Simulation summary

orthorhombic Ge1 Rh2 in Pnma was studied in DFT (r2SCAN), where its atomic volume equals 13.9 Å³/atom. In experiments on it, the volume is 13.73 Å³/atom (diffraction).
Within DFT (LDA), LaZn2 in Fd-3m is found to have an atomic volume of 19.3 Å³/atom. When LaZn2 (Imma) is measured, the volume is 23.00 Å³/atom (diffraction).